Compound  Symmetry  System  Method  Remark  Result  measured
Ti4MoWAl6  C2/m  -  GGA-PBEsol  -  volume 15.4 Å3/atom  -
Sr2BeN2  No. 139  in the unit cell of Ca2BeN2  HSE  -  calculated bandgap 2.06 eV  -
NaCu2VSe4  No. 111  -  GGA-PBEsol  doubtful  average high-frequency dielectric constant 5.707; orientationally averaged refractive index in the long-wavelength limit 2.389  -
Sr2SnPbSi  No. 6  in the unit cell of Sr2SnSiGe  r2SCAN+SOC  -  calculated bandgap 0.00 eV  -
FrKCl2  No. 166  -  r²SCAN  -  conduction-band effective mass 0.41 m0  -
YNiAuZn  No. 160  in the unit cell of YNiCuZn  r²SCAN  -  lowest zone-center optical phonon frequency (negative if imaginary) 101.4 cm^-1  -
CoNi2Cu3Zn3Al3  No. 35  -  SevenNet-0 (machine-learned potential)  -  v_t (polycrystal) 1.895 km/s; θ_D from the mean sound velocity 274.1 K  -
CaMg2Al2N4  Cm  -  GGA-PBEsol  -  static relative permittivity 16.2  -
LuOsSi3  No. 107  in the unit cell of LaOsSi3  r²SCAN  -  average distance from each atom to its closest neighbor 2.508 Å; ⟨d_NN⟩ (Lu site, 17-fold coordination) 3.290 Å  -
Ta3Co3Rh2  No. 38  -  LDA  -  DOS near E_F (about ±0.4 eV) 0.885 states/eV per atom  -
CaCuMgSi2  No. 119  -  MS-PBEl  -  calculated bandgap 0.00 eV  -
ordered Mg0.25Hg0.75S0.5Te0.5  No. 6  -  optB88-vdW  doubtful: it includes the strain energy of another functional's geometry  enthalpy of formation -0.35 eV atom⁻¹  -
RbLiTeI6  No. 149  -  HSE  -  conduction-band effective mass 1.80 m0  -
TaNiAs  No. 194  -  PET-OMat-S (machine-learned potential)  -  lowest zone-center optical phonon frequency (negative if imaginary) 68.53 cm^-1  -
YScOSe2  No. 129  -  GGA-PBEsol  -  DOS near E_F (about ±0.2 eV) 0.217 states/eV per atom; isotropic shear modulus μ (Hill approximation) 28.39 GPa; Young's modulus (Voigt–Reuss–Hill average) 75.69 GPa; elastic modulus C11 144.3 GPa; elastic modulus C12 60.24 GPa; elastic modulus C13 42.09 GPa  -
Cs2PbCl2I2  I4/mmm  -  GGA-PBEsol  doubtful: two programs disagree under PBEsol  static relative permittivity 11.2  -
Mg2ScAu  F-43m  -  WC  -  DOS near E_F (about ±0.2 eV) 0.505 states/eV per atom; Fermi velocity averaged over the Fermi surface 3.866 10⁵ m/s  -
ScAlO3  P21/m  -  GGA-PBEsol  without LO-TO splitting  highest phonon wavenumber at q = 0 (without LO–TO splitting) 793 cm^-1  -
Zr3In  No. 223  -  r²SCAN  -  volume 22.5 Å3/atom  Zr3In (Pm-3m): volume 22.18 Å³/atom (diffraction)
ordered W0.5Mo0.5O3  No. 160  uniaxial [0001] strain of +1%  ωB97X  -  calculated minimum direct band gap 8.875 eV; total energy per atom referenced to zero strain 0.579 meV per atom; applied uniaxial stress (σ > 0 for tension) 1.470 GPa  -
AgZn2I5  No. 1  -  r²SCAN  -  longest I bond length in the first coordination shell 2.829 Å  -
Si2CGe  No. 31  uniaxial [010] strain of -1.2%  GFN1-xTB (tight binding)  -  DOS near E_F (about ±0.2 eV) 0.067 states/eV per atom; total energy per atom referenced to zero strain 1.282 meV per atom; applied uniaxial stress (σ > 0 for tension) -2.269 GPa  -
HfRh  No. 51  -  r²SCAN  -  enthalpy of formation -0.88 eV atom⁻¹  HfRh (Pm-3m): formation enthalpy -192 kJ/mol (give or take 0.023)
Ca2SeF2  No. 139  -  GGA-PBEsol  -  conduction-band effective mass 0.52 m0  -